First-principles data

* hexagonal WSe2(0001) with a B1 MgO(100) overlayer: r2SCAN+rVV10 with HSE06 band edges valence-band offset (film minus the substrate) -1.21 eV, conduction-band offset (film minus the substrate) 4.07 eV
* Ga3AgLu2 (space group P3m1): r²SCAN G 53 GPa, Young's modulus of elasticity 131 GPa
* tungsten trioxide (WO3) (space group Pnma): r²SCAN volume 12.9 Å³/atom; vs experimental value: WO3 (P21/c): volume = 13.22 Å³/atom (diffraction)
* tetragonal InGaP2(100) [zincblende (110)]/orthorhombic perovskite YScO3(001) stack: r2SCAN+rVV10 W_sep 1.51 J/m², shortest nearest-neighbour distance across the interface 1.92 Å, dipole-induced potential shift at the interface 1.40 eV
* P63mc BeO(11-20) on Fm-3m BaS(100): r2SCAN+rVV10 with HSE06 band edges valence-band offset (film minus the substrate) -2.60 eV, conduction-band offset (film minus the substrate) 3.93 eV
* cubic BaSnO3(100) with a TiO2(100) (P42/mnm) overlayer: r2SCAN+rVV10 with HSE06 band edges valence-band offset (film minus the substrate) 0.204 eV, conduction-band offset (film minus the substrate) 0.994 eV
* Al2O3/Sr interface: r²SCAN (remark: a learned potential made the glass) vacuum work function of the electrode cleaved from the insulator 2.54 eV
* Tc2LuSiC (space group Cmcm): r²SCAN bulk modulus K 192 GPa
* C2/m TaSb2(001) on P21/c ZrO2(11-1): r2SCAN+rVV10 with HSE06 band edges (remark: this method failed a lab check: a barrier's change between two metals on one substrate) electron Schottky barrier 1.21 eV, hole Schottky barrier 3.99 eV
* α-Ga(100)/trigonal CaI2(0001) interface: r2SCAN+rVV10 with HSE06 band edges (remark: this method failed a lab check: a barrier's change between two metals on one substrate) electron Schottky barrier 1.81 eV, hole Schottky barrier 2.47 eV
* amorphous BeSiO3 on GaN: r2SCAN with hybrid band edges (remark: a learned potential made the glass; this method failed a lab check: barrier for electrons) electron injection barrier 4.30 eV
* anti-ThCr2Si2-type Gd2BiO2(001)/cubic BaO(100) interface: r2SCAN+rVV10 with HSE06 band edges (remark: this method failed a lab check: a barrier's change between two metals on one substrate; 4f levels left out) electron Schottky barrier -0.0639 eV, hole Schottky barrier 3.29 eV
* hexagonal MgB2(10-11)/cubic ZnS(110) stack: r2SCAN+rVV10 (remark: this method failed a lab check: work of separation) W_sep 1.06 J/m²
* hexagonal Si3N4(10-10)/rhombohedral Bi2GeTe4(0001) stack: r2SCAN+rVV10 W_sep 0.710 J/m², shortest nearest-neighbour distance across the interface 2.19 Å, dipole-induced potential shift at the interface 0.697 eV
* P63/mmc TaS2(0001) on Fm-3m VN(100): r2SCAN+rVV10 W_sep 1.43 J/m², shortest nearest-neighbour distance across the interface 2.52 Å, contact potential difference V_CPD 2.39 eV
* hexagonal CuScO2(11-20) with a chalcopyrite MgGeP2(001) overlayer: r2SCAN+rVV10 with HSE06 band edges valence-band offset (film minus the substrate) 0.312 eV, conduction-band offset (film minus the substrate) -1.26 eV
* body-centered cubic Mo(110)/trigonal SiO2(10-10) interface: r2SCAN+rVV10 with HSE06 band edges (remark: this method failed a lab check: a barrier's change between two metals on one substrate) electron Schottky barrier 3.46 eV, hole Schottky barrier 4.41 eV; vs experimental value: Mo on SiO2 (amorphous): Schottky barrier for electrons = 3.4 eV (film, 300 K, photoelectric threshold, metal into oxide, internal photoemission)
* Fd-3m TiW(110) [bcc (110)] on P42/nmc ZrO2(100): r2SCAN+rVV10 shortest nearest-neighbour distance across the interface 1.99 Å, dipole-induced potential shift at the interface 2.25 eV
* ZnSe/MgSe0.1875S0.8125 heterostructure on a (110) GaAs substrate: HSE06+SOC conduction-band offset (second layer minus the first layer) 0.538 eV, valence-band offset (first layer minus the second layer) 1.26 eV, computed bandgap of the first layer 2.32 eV, computed bandgap of the second layer 4.12 eV
* Cr3Si-type trimolybdenum silicide: r²SCAN bulk modulus K 265 GPa
* Mn5Si3-type Y5Si3(0001)/hexagonal Ti2AlC(0001) stack: r2SCAN+rVV10 W_sep 3.38 J/m², shortest nearest-neighbour distance across the interface 2.61 Å, contact potential difference V_CPD -1.44 eV
* cubic SrF2(111)/hexagonal Sc2O2S(0001) stack: r2SCAN+rVV10 W_sep 0.489 J/m², shortest nearest-neighbour distance across the interface 2.06 Å, dipole-induced potential shift at the interface -0.927 eV
* P42/mnm TaO2(100) on Pnma SnSe(100): r2SCAN+rVV10 (remark: this method failed a lab check: work of separation) W_sep 0.208 J/m²
* cubic CaO(100) with a hexagonal CdS(10-10) overlayer: r2SCAN+rVV10 with HSE06 band edges valence-band offset (film minus the substrate) 0.378 eV, conduction-band offset (film minus the substrate) -2.74 eV